Eu3Sb4S9 in Pnma, No. 62 by r²SCAN => E_f -1.12 eV/atom
Th3P4-type La3S4 by revPBE+D3 => E_f -2.33 eV/atom; vs experimental value: formation enthalpy -2.48 eV/atom (298 K)
Pd2LaAs2 in I4/mmm, No. 139 by revTPSS => E_f -0.94 eV/atom
NiLuC2 in Amm2, No. 38 by HSE06 => E_f -0.35 eV/atom
potassium tetracyanocadmate (K2Cd(CN)4) in Fd-3m, No. 227 by RPBE => E_f -0.09 eV/atom
cotunnite-type calcium hydride in Pnma, No. 62 by PBE => E_f -0.57 eV/atom; vs experimental value: formation enthalpy -45.1 kcal/mol (orthorhombic, C29 type)
sodium metaborate (NaBO2) in R-3c, No. 167 by rev-vdW-DF2 => E_f -2.37 eV/atom; vs experimental value: formation enthalpy -977 kJ/mol, or -2.531 eV/atom (298 K)
AuLa in Pnma, No. 62 by BLYP => E_f -0.98 eV/atom
K4Nb2S11 in Pca21 by r²SCAN-L => E_f -1.05 eV/atom
TiAg2Cs2S4 in P42/mcm, No. 132 by PBEsol => E_f -1.04 eV/atom
ThOSe in P4/nmm by r²SCAN => E_f -3.23 eV/atom
Heusler Ni2MnSn in Fm-3m by HSE06, corrected for spin-orbit coupling => E_f -0.33 eV/atom; vs experimental value: formation enthalpy -118.8 kJ/mol (298 K, direct reaction calorimetry)
rutile-type osmium dioxide by BEEF-vdW, with its ensemble's spread => E_f -0.86 eV/atom; vs experimental value: formation enthalpy -295 kJ/mol (tetragonal, 298 K)
wolframite InTaO4 in P2/c by revPBE => E_f -2.18 eV/atom
beta-Ti3Au in Pm-3n by SCAN => E_f -0.56 eV/atom
Fe2VSn in Fm-3m by HSE06, corrected for spin-orbit coupling => E_f 0.06 eV/atom